Computed values

C$_3$H$_5$AuClN (space group P2$_1$/m, #11), P = 0.5 GPa
functional: MACE-MPA-0+D3(BJ) (machine-learned potential)
mean atomic volume: 12.6 A^3/atom

Ti$_6$ZnSn (space group P4/mmm, #123)
functional: PET-MAD-S 1.6 (machine-learned potential)
mean atomic volume: 17.1 A^3/atom

Cs$_4$Tl$_4$Te$_4$SeS (space group P$\bar{1}$, #2), under biaxial strain of -2.25% in the (001) plane
functional: DFT-r2SCAN
mean atomic volume: 42.3 A^3/atom

bromoform (CHBr$_3$) (space group P6$_3$, #173), P = 4 GPa
functional: rVV10
mean atomic volume: 19.4 A^3/atom

CaInAlSe$_4$ (space group I$\bar{4}$, #82)
functional: DFT-r2SCAN
mean atomic volume: 29.3 A^3/atom

Zr2Nb4TaMoGe4 (space group I4mm)
functional: DFT-PBEsol
mean atomic volume: 17.2 A^3/atom

MgPb$_3$SnTe$_5$ (space group R$\bar{3}$m, #166), R3m ordered phase, 14% dissimilar pairs
functional: MACE-MPA-0 (machine-learned potential)
mean atomic volume: 33.2 A^3/atom

epsilon-Ti2N (space group P42/mnm), -1.2% biaxial strain in the (100) plane
functional: DFT-PBEsol
mean atomic volume: 11.9 A^3/atom
experimental value: unstrained Ti2N (P42/mnm): volume = 12.37 Å³/atom (diffraction)

VNb$_2$Si$_2$C$_5$ (space group P3m1, #156)
functional: DFT-r2SCAN
mean atomic volume: 12.1 A^3/atom

MgIr2Ga2 (space group P4/mbm)
functional: OFR2
mean atomic volume: 14.9 A^3/atom

C6H16Cu2N2O12 (space group P-1), at 1 GPa
functional: r²SCAN+rVV10
mean atomic volume: 8.4 A^3/atom
experimental value: C6H16Cu2N2O12 (P-1) at ambient pressure: volume = 9.22 Å³/atom (293 K, diffraction)

In$_3$GaAl$_2$N$_6$ (space group Pm, #6), Pm ordered phase, 38% dissimilar pairs
functional: DFT-r2SCAN
mean atomic volume: 13.0 A^3/atom

Cu2CeLa3O8 (space group Amm2), at 6 GPa
functional: DFT-r2SCAN
mean atomic volume: 13.4 A^3/atom

Cs2AlF6 (space group P-3m1), at 15 GPa
functional: DFT-PBEsol
mean atomic volume: 13.0 A^3/atom

CrTe$_5$ (space group Cmmm, #65)
functional: DFT-PBEsol
mean atomic volume: 29.0 A^3/atom

indium arsenide (space group P6$_3$/mmc, #194)
functional: MACE-MPA-0 (machine-learned potential)
mean atomic volume: 24.1 A^3/atom
experimental value: InAs (F-43m): volume = 27.79 Å³/atom (diffraction)